Crystal	Symmetry	System	Functional	Remark	Result	observed
Na3Ba3As2Bi	P-62m	-	GGA-PBEsol	-	B0 31 GPa	-
Li2ZnSi	P63/mmc	(0001)-oriented surface, 4.1 Å film	HSE06 hybrid DFT	-	ionization potential 2.13 eV	-
Hf4NiGe	I422	-	GGA-PBEsol	-	volume 18.1 Å³/atom	-
PbCdSTe	R3m	(11-20) surface, 6.3 Å film	AM05	-	ionization potential 4.93 eV	-
Co3CuS8	R-3	-	GGA-PBEsol	-	DOS within ~0.4 eV of EF 0.569 states/eV per atom	-
NaLaTl2I6	R3	-	GGA-PBEsol	-	calculated largest energy gap near the Fermi level 2.825 eV; calculated E_LUMO − E_HOMO 2.825 eV	-
CaZnPH	R-3m	(11-20)-oriented surface, 6.0 Å film	HSE06 hybrid DFT	-	CBM depth below vacuum 2.84 eV	-
HfCuGaAl	Pmmm	Cu_Al[0] defect, 32-atom cell, from the pure elements	r2SCAN meta-GGA	-	defect formation enthalpy ΔHf 0.86 eV	-
MgV2O4	I41/amd	Al_Mg defect, 1 in 4	GGA-PBEsol	not the ground state	energy of substitution 0.28 eV	-
ZrSe2I2	C2/m	2D slab, 1 layer	HSE03+SOC	-	calculated energy gap 1.80 eV	-
Sc5Sb4Se	Immm	-	PET-OMat-S (machine-learned potential)	without LO-TO splitting	top zone-centre optical mode 227 cm^-1	-
ScPdSi	-	film, in (11-20) orientation,, about 11 Å thick (on the ordered crystal's own axes), with Au for the outermost Pd	HSEsol	-	DOS within ~0.2 eV of EF 0.389 states/eV per atom	-
LiSr4Nb3O12	Im-3m	-	MACE-MPA-0 (machine-learned potential)	-	ν_VRH 0.254; polycrystalline longitudinal sound velocity 6.425 km/s; polycrystalline shear wave velocity 3.689 km/s; θD^el 511.9 K	-
BaCaCdPAs	Cmc21	(100)-oriented surface, 8.7 Å film	PET-OMAD-S (machine-learned potential)	-	γ_surf 0.84 J m-2	-
MgRhF6	R-3	Sb_Rh defect, 1 in 4	r2SCAN meta-GGA	-	total magnetic moment per cell 2 Bohr magnetons; maximum site-projected spin moment 0.424 Bohr magnetons	-
AgPd7Al	Imm2	-	LAK	-	DOS within ~0.4 eV of EF 0.779 states/eV per atom	-
CaMg2V2O8	R3m	-	r2SCAN meta-GGA	doubtful: the cell and its end members may not have kept one structure	mixing energy relative to Ca3V2O8 and Mg3V2O8 in the R-3m structure 65.95 meV per atom	-
Ta2Nb3Te4	Cm	-	MACE-MPA-0 (machine-learned potential)	-	θD^el 214.9 K	-
YbIn3	Pm-3m	-	r2SCAN meta-GGA	-	volume 24.4 Å³/atom	volume = 24.51 Å³/atom (diffraction)
IrNiCu2Ag3	Cm	-	r2SCAN-L	doubtful: it includes the strain energy of another functional's geometry	mixing energy relative to IrNiCu5 and IrNiAg5 in the Cm structure 65.84 meV per atom	-
HfZr3Ti4N4	Pm	V_N[0] defect (next to 5 Ti and 1 Zr), 24-atom cell	PBEsol+DMFT	-	maximum dynamically screened moment of a d shell in the paramagnetic state 0.119 Bohr magnetons; maximum short-time (τ = 0) d-shell moment 1.564 Bohr magnetons	-
InGa6Sb7	P1	Sb_i[0] defect, 28-atom cell, from the pure elements	HSE06 hybrid DFT	doubtful: it includes the strain energy of another functional's geometry	defect formation enthalpy ΔHf 3.64 eV	-
Y2AgSe	Cmcm	(001)-oriented surface, 8.3 Å film	PET-OMat-S (machine-learned potential)	-	γ_surf 0.90 J m-2	-
Nb14WPt	Cmmm	neutral Nb vacancy (site 2 of 6), 32-atom cell, from the pure elements	r2SCAN meta-GGA	-	defect formation enthalpy ΔHf 2.97 eV	-
In4GaNAs4	I-4	-	GGA-PBEsol	-	modulus of rigidity (Hill average) 31.68 GPa; VRH Young's modulus 82.34 GPa; elastic stiffness coefficient c11 103.5 GPa; elastic stiffness coefficient c12 46.14 GPa; elastic stiffness coefficient c13 55.19 GPa; elastic stiffness coefficient c33 96.60 GPa	-
FeNi4Pt4	I4/mmm	-	PBEsol+DMFT	-	maximum dynamically screened moment of a d shell in the paramagnetic state 2.745 Bohr magnetons; maximum short-time (τ = 0) d-shell moment 2.928 Bohr magnetons	-
BaZrP2	R-3m	(11-20) surface, 3.9 Å film	vdW-DF-cx	-	calculated energy gap 1.03 eV	-
Ta4Ru	I4/m	(100)-oriented surface, 7.2 Å film	PET-MAD-S 1.6 (machine-learned potential)	-	γ_surf 2.88 J m-2	-
FeCoNiAl	F-43m	neutral Co vacancy, 32-atom cell	rMS-RPBEl	-	DOS within ~0.4 eV of EF 0.703 states/eV per atom; spin polarisation near the Fermi level -54.59 %; maximum site-projected spin moment 3.017 Bohr magnetons	-
Fe3In2Si3	P-1	-	r2SCAN meta-GGA	-	heat of formation 0.10 eV atom⁻¹	-
magnesium boronitride (Mg3BN3)	P63/m	-	r2SCAN+D4	-	calculated minimum direct energy gap 3.153 eV	-
RhCo2Ir6	Immm	-	GGA-PBEsol	-	crystallographic density Dx 19.23 g/cm^3; mean NN distance 2.621 angstrom; lattice parameter a 3.735 angstrom; b-axis lattice constant 7.926 angstrom; cell parameter along the c axis 8.017 angstrom; avg. distance from Co to its 12 NNs 2.643 angstrom	-